compound & space group & method & average volume per atom [Å³/atom] & experiment \\
\hline
LuPd2Sn & Fm-3m & DFT-LDA & 18 & volume 18.34 Å³/atom (diffraction) \\